Q: What does PET-OMat-S (machine-learned potential) give for Cs3RbAu2HCl (Pm)?
A: The V/N is 44 Å^3/atom.

Task: estimate the DFT (r2SCAN) result for PbMg2HgTe4 (P2/m).
Answer: mass per unit volume 6.820 g/cm3, average nearest-neighbor distance 2.972 angstrom, unit-cell parameter a 7.522 angstrom, lattice parameter b 4.341 angstrom, unit-cell edge length c 7.684 angstrom and β angle of the conventional unit cell 110.2 deg

Q: What does DFT (LDA) give for Ti$_{2}$PtPdGa$_{2}$ (P$\bar{6}$m2, #187) (at 12 GPa)?
A: The V/N is 14 Å^3/atom.

Task: estimate the DFT (r2SCAN) result for Ba$_{2}$CaF$_{6}$ (Immm, #71).
Answer: ε$_{s}$ 9

Task: estimate the B3LYP result for Pb2Sn2SeTe3 (R-3m).
Answer: calculated band gap 1.0 eV

When TaP (I41md) is measured, the band gap is 0 eV (metallic, no gap).
Task: estimate the DFT (r2SCAN) result for TaP (R3m).
Answer: calculated band gap 0.0 eV

Q: What does DFT (PBEsol) give for Li$_{2}$AgCl$_{3}$ (Immm, #71)?
A: The V/N is 18 Å^3/atom.

Task: estimate the DFT (PBEsol) result for B2NAs (P-4m2) (+1.6% uniaxial strain along [001]).
Answer: V/N 10 Å^3/atom

Task: estimate the hybrid DFT (HSE06) result for La$_{4}$Se$_{3}$SPo$_{2}$ (Cm, #8) (remark: doubtful: it includes the strain energy of another functional's geometry).
Answer: excess enthalpy over a mechanical mixture of P$\bar{3}$m1 La$_{2}$S$_{2}$Po and P$\bar{3}$m1 La$_{2}$Se$_{2}$Po 6.068 meV per atom

Q: What does TASK give for Rb2H2S (C2/c) (remark: doubtful)?
A: The reciprocal of the direction-averaged inverse hole effective mass is 3.712 m_0.

Task: estimate the SCAN result for TiPtPd2 (P4/mmm).
Answer: ΔE$_{f}$ -0.9 eV per atom

Experiment gives MnAu4 (I4/m) a saturation moment per atom of 0.83 μB (Ni4Mo type, extrapolated to 0 K).
Task: estimate the hybrid DFT (HSE06) result for MnAu$_{4}$ (I4/m, #87).
Answer: magnetization M 0.9 Bohr magnetons per atom

Task: estimate the optB86b-vdW result for NiAs-type ScTe (P63/mmc) (+1.5% uniaxial strain along [11-20]).
Answer: calculated band gap 0.0 eV

Q: What does DFT (r2SCAN) give for Pt$_{2}$AgZn (P4/mmm, #123) (at 6 GPa)?
A: The V/N is 15 Å^3/atom.

Task: estimate the SevenNet-l3i5 (machine-learned potential) result for KNa2AuSe2 (Pnnm).
Answer: V/N 28 Å^3/atom

Q: What does DFT (PBEsol) give for NbV$_{2}$Pd$_{3}$ (P4/mmm, #123)?
A: The ρ$_{0λ}$ within the basal plane is 6.863 10⁻¹⁶ Ω m², the ρλ along the c-axis is 7.970 10⁻¹⁶ Ω m², the isotropic Poisson ratio (VRH) is 0.306, the polycrystalline P-wave velocity is 5.918 km s⁻¹, the shear sound speed (polycrystalline) is 3.130 km s⁻¹ and the Debye temperature (elastic) is 428.8 K.

Task: estimate the DFT (r2SCAN) result for Cu$_{2}$MoBr$_{6}$ (R$\bar{3}$, #148) (+1.2% biaxial strain parallel to (0001)).
Answer: magnetization M 0.2 Bohr magnetons per atom

Experimentally, MoF5 (C2/m) has a volume of 14.65 Å³/atom (diffraction).
Q: What does r²SCAN+rVV10 give for molybdenum(V) fluoride (C2/c, #15)?
A: The V/N is 13 Å^3/atom.

Task: estimate the OFR2 result for CsRbAuCl (F$\bar{4}$3m, #216).
Answer: reciprocal of the direction-averaged inverse hole effective mass 1.669 m_0

Task: estimate the DFT (PBEsol) result for Y$_{2}$SiGeO$_{7}$ (P2$_{1}$/m, #11).
Answer: ΔE$_{f}$ -3.0 eV per atom

Q: What does vdW-DF give for Mo$_{2}$Ni (I4/mcm, #140)?
A: The average DOS within approximately ±0.2 eV of the Fermi level is 1.120 states/eV per atom.

Task: estimate the DFT (PBEsol) result for ZrCuGe (P$\bar{6}$2m, #189).
Answer: V/N 16 Å^3/atom

Task: estimate the optB86b-vdW result for Ni$_{4}$AlGe$_{3}$ (Im$\bar{3}$m, #229).
Answer: ΔE$_{f}$ -0.2 eV per atom

Q: What does DSH give for HfZrSnS$_{6}$ (R3, #146) (at 0.5 GPa)?
A: The calculated band gap is 1.5 eV.

Task: estimate the DFT (r2SCAN) result for CaAgIn5 (P4/mmm).
Answer: bulk resistivity at room temperature 18 μΩ·cm

Task: estimate the DFT (r2SCAN) result for FrRb$_{2}$TaO$_{4}$ (I$\bar{4}$2m, #121) (+1% biaxial strain parallel to (001)).
Answer: unit-cell parameter a 6.896 angstrom, unit-cell edge length c 8.102 angstrom, mass per unit volume 5.506 g/cm3, average nearest-neighbor distance 2.276 angstrom, minimum first-shell coordination distance d$_{min}$ of Rb 2.776 angstrom and first-shell Rb bond distance (max.) 2.776 angstrom

Q: What does r²SCAN+D3(BJ)-ATM+SOC give for Na$_{2}$LiAg$_{3}$C$_{6}$ (R32, #155)?
A: The ΔE$_{f}$ is 0.4 eV per atom.

Task: estimate the DFT (PBEsol) result for beta-SrCN2 (R-3m) (at 4 GPa).
Answer: lowest zone-centre optic mode frequency (negative when imaginary) 232.6 cm^-1

Q: What does TM give for LiIn2SbTe2 (I-4m2) (+1.5% biaxial strain in the (110) plane, other dimensions held)?
A: The elastic strain energy is 2.451 meV per atom and the average in-plane stress (σ$_{xx}$ + σ$_{yy}$)/2 (tensile > 0) is 0.950 GPa.

Task: estimate the MACE-MPA-0 (machine-learned potential) result for Ca$_{2}$PdCuP$_{2}$ (P$\bar{6}$m2, #187).
Answer: lowest zone-centre optic mode frequency (negative when imaginary) 76.63 cm^-1

Q: What does DFT (LDA) give for SrBiSbSnO6 (R3)?
A: The reciprocal of the direction-averaged inverse hole effective mass is 3.353 m_0.

Q: What does DFT (r2SCAN) give for CdGeN2 (R-3m) (remark: without LO-TO splitting)?
A: The highest-frequency Γ mode without LO–TO splitting is 920 cm^-1.